Crystal  Space group  measured  Functional  V/N [Å³/atom]
TiIrGe  Ima2  -  r2SCAN  15
Cu5O2(AsO4)2  P-1  -  r²SCAN+U+rVV10  11
ZnAlON  No. 31  -  r2SCAN  11
Sc2OTe2  C2/m  -  r2SCAN  24
roquesite (copper indium sulfide)  -  volume 21.04 Å³/atom (diffraction)  r²SCAN+rVV10  21
YNiH₃  No. 63  -  r2SCAN  9
Rh2FeGa  Fm-3m  -  r2SCAN  13
LiTl₂InF₆  No. 225  -  r2SCAN  15